Calculated properties

Compound; Symmetry; System; Method; Remark; Result; observed
α-tin monoxide; -; +1.6% (100) biaxial strain, out-of-plane dimension fixed; PBE+D3(BJ); -; computed minimum direct energy gap 1.955 eV; unstrained SnO (P4/nmm): smallest direct gap 2.27 eV
SnGe; F-43m, no. 216; -; PET-OMat-S (machine-learned potential); -; formation energy from the elements 0.03 eV per atom; -
Ge7Sn3; Imm2, no. 44; -; GFN1-xTB (tight binding); -; lowest zone-center optical phonon frequency (negative if imaginary) 36.42 cm⁻¹; -
InGaAsBi; Pmm2; +2.4% biaxial strain in the (100) plane; WC; -; DOS within ~0.2 eV of EF 0.188 states/eV per atom; -
K10N3I; P-6m2, no. 187; +1.2% strain applied along the [0001] axis; PBEsol; -; "E_strain 0.486 meV/atom; uniaxial stress σ (positive in tension) 0.347 GPa"; -
Hf2SnGeO8; Cmm2; -; rSCAN; -; electron band mass 0.48 m₀; -
HfPdSi2; Pmma, no. 51; fixed HfNiSi2 cell; r²SCAN; -; DOS within ~0.2 eV of EF 0.435 states/eV per atom; -
δ-gallium selenide; -; +0.5% strain applied along the [11-20] axis; r2SCAN+D3(BJ); -; avg. transverse strain εT -0.100 %; -
WVS2Te2; -; freestanding sheet; PBEsol; -; net spin moment 0.04 μ_B/atom; -
TaWGeSi3; Amm2, no. 38; -; PBE; -; DOS within ~0.2 eV of EF 0.244 states/eV per atom; -
SrLaCuO4; I4mm, no. 107; -; PW91+U; -; DOS within ~0.2 eV of EF 0.248 states/eV per atom; -
Sr3Zr2SnO9; P4/mmm, no. 123; -; TPSS; -; directionally averaged hole effective mass (harmonic mean) 1.349 m₀; -
Mg2Ni; Fm-3m, no. 225; -; TPSS; doubtful: it includes the strain energy of another functional's geometry; E − E(P6222) 264.3 meV/atom; -
Bi2Sr2CaCu2O8 (Bi2212); I4/mmm, no. 139; P = 4.5 GPa; AM05; doubtful; DOS within ~0.4 eV of EF 0.166 states/eV per atom; -
Bi2Sb2SeTe5; -; freestanding sheet, uniaxially strained by +0.75% along a shortest lattice vector; HSE06+D3(BJ); -; conduction band minimum below the vacuum level 4.38 eV; -
LiLu2ZnIn2; P-6m2, no. 187; -; PET-OMat-S (machine-learned potential); -; "elastic modulus C44 27.77 GPa; VRH Poisson's ratio 0.272; aggregate compressional wave velocity VP 3.382 km/s; polycrystalline shear wave velocity 1.892 km/s; Debye temperature derived from elastic moduli 223.3 K"; -
silica; I41/amd, no. 141; -; revPBE; -; mean atomic volume 8.9 Å³ per atom; SiO2 (P3221): volume 12.58 Å³/atom (298 K, diffraction)
NiZnN2Cl2; Amm2; at 4 GPa; PBE; -; DOS within ~0.2 eV of EF 0.427 states/eV per atom; -
Ru2GeSi; P21, no. 4; -; PBEsol; doubtful: the gap is so narrow that the bands may be crossed or inverted; computed minimum direct energy gap 0.276 eV; RuSi0.5Ge0.5 (alloy, P213): band gap 0.2 eV (electrical transport)
Ni4GeSi3; R3, no. 146; ε_biax = -1.2% in the (0001) plane; r²SCAN; -; "DOS within ~0.2 eV of EF 0.327 states/eV per atom; E_strain 2.931 meV/atom; mean in-plane stress (negative in compression) -3.427 GPa"; -
LaFeTi2O6; I-42m; -; PBEsol; -; formation energy from the elements -2.74 eV per atom; -
Ga5Sb4As; R3m; -; SevenNet-l3i5 (machine-learned potential); -; mean atomic volume 28.1 Å³ per atom; -
ScAlN2; I41/amd, no. 141; -; PBEsol; -; mean atomic volume 9.9 Å³ per atom; -
D022 niobium trialuminide; -; ε_biax = +2.25% in the (001) plane; MS2; -; "DOS within ~0.2 eV of EF 0.125 states/eV per atom; E_strain 15.96 meV/atom; mean in-plane stress (negative in compression) 6.856 GPa"; -
2H-WSe2; P63/mmc; -; GFN1-xTB (tight binding); -; "elastic modulus C33 77.27 GPa; elastic modulus C44 17.53 GPa; VRH Poisson's ratio 0.207"; WSe2 (2H, P63/mmc): C33 52.1 GPa (few layers, 300 K, Raman spectroscopy with linear chain analysis), C44 18.6 GPa (few layers, 300 K, Raman spectroscopy with linear chain analysis)
CSi3O8; P3m1; -; revTPSS; -; computed energy gap 5.32 eV; -
CaHf4O8; R-3m, no. 166; -; PBEsol; -; computed energy gap 0.00 eV; -
SrH2GeO4; I-42d, no. 122; -; PBEsol; -; formation energy from the elements -1.96 eV per atom; -
AgTaNbMo3; Cmm2, no. 35; -; PBEsol; -; computed energy gap 0.00 eV; -
rutile ruthenium dioxide; -; -; PBEsol; -; mean atomic volume 10.3 Å³ per atom; volume 10.45 Å³/atom (diffraction)
NiCuAl2; P2/m, no. 10; ε_biax = -0.5% in the (001) plane; PBEsol; -; "longest Cu bond length in the first coordination shell 2.709 Å; out-of-plane strain ε⊥ for the (001) orientation 0.314 %"; -
Sn2CGe; P-4m2, no. 115; -; PBEsol; -; "DOS within ~0.2 eV of EF 0.175 states/eV per atom; mean magnitude of the group velocity on the Fermi surface 3.916 10⁵ m/s; G_VRH 39.76 GPa; VRH Young's modulus 102.0 GPa; elastic modulus C11 129.4 GPa; elastic modulus C12 47.87 GPa"; -